NiPdB [Pmn21] / r²SCAN / G: 36 GPa / Young's modulus of elasticity: 102 GPa
ZrTaN3 [R3c], (10-14) facet / r²SCAN / E_surf: 1.8 J/m²
VSn [P6/mmm] / r²SCAN / volume per atom: 20 Å^3/atom
LiCu4Mg27O32 [Pm-3m] / r2SCAN+U+rVV10 / E_f: -2.7 eV/atom
CrIr2Ag [P4/mmm] / r²SCAN / E_f: 0.2 eV/atom
ZrFeSb [F-43m] / r²SCAN / E_f: -0.4 eV/atom
MgRu2Te5 [P21/c], no spin / r²SCAN / D_calc: 7.25 g/cc / cohesive energy per atom: 3.68 eV/atom
Mn2Sc2S5 [P2/c] / r2SCAN+rVV10 / net spin moment: 0.0 μB per atom
BeB2O4 [I4cm] / r²SCAN / volume per atom: 13 Å^3/atom
V3Sb4 [C2/m] / r2SCAN+rVV10 / net spin moment: 0.1 μB per atom
Be2C [Fm-3m] / r2SCAN+rVV10 / volume per atom: 7 Å^3/atom; vs observed: volume = 6.77 Å³/atom (diffraction)
BeAl2Ge2As4 [C2] / r2SCAN+rVV10 / energy relative to competing phases: 15 meV/atom / cohesive energy per atom: 3.89 eV/atom
Sn2GeAs4 [I-4] / r2SCAN+rVV10 / D_calc: 5.58 g/cc / energy relative to competing phases: 37 meV/atom / cohesive energy per atom: 3.36 eV/atom
WMo3N6 [C2/m] / r²SCAN / volume per atom: 11 Å^3/atom
BaCr2Te4 [Pnma] / r²SCAN / largest site-resolved magnetic moment: 3.25 Bohr magnetons / magnetization: 0.00 T / energy gain of the FM state over the most stable alternative spin configuration: -3 meV per magnetic atom
YAu3S3 [Fddd] / r2SCAN+rVV10 / volume per atom: 22 Å^3/atom
Ga2Ge7 [P-6m2] / r²SCAN / volume per atom: 22 Å^3/atom
CrSi3 [P21/m] / r²SCAN / net spin moment: 0.0 μB per atom
NbFe2Rh3 [P-62m] / r²SCAN / largest site-resolved magnetic moment: 2.93 Bohr magnetons / magnetization: 0.00 T / Fermi-level spin polarization magnitude: 0.00 % / energy gain of the FM state over the most stable alternative spin configuration: -12 meV per magnetic atom
La3NiGe2 [Pnma] / r²SCAN / bulk modulus B: 56 GPa
ErYSeO6 [P212121] / r2SCAN+rVV10 (remark: 4f moments left out) / net spin moment: 0.0 μB per atom
Mg3MnRu3Sb3O20 [Cmm2] / r²SCAN / calculated energy band gap: 0.0 eV
MgB4ON4 [P3m1] / r²SCAN / G: 284 GPa / Young's modulus of elasticity: 656 GPa
Ni2Sb2Te5 [P-6m2] / r2SCAN+rVV10 / largest site-resolved magnetic moment: 0.91 Bohr magnetons / magnetization: 0.00 T / Fermi-level spin polarization magnitude: 0.00 % / energy gain of the FM state over the most stable alternative spin configuration: -72 meV per magnetic atom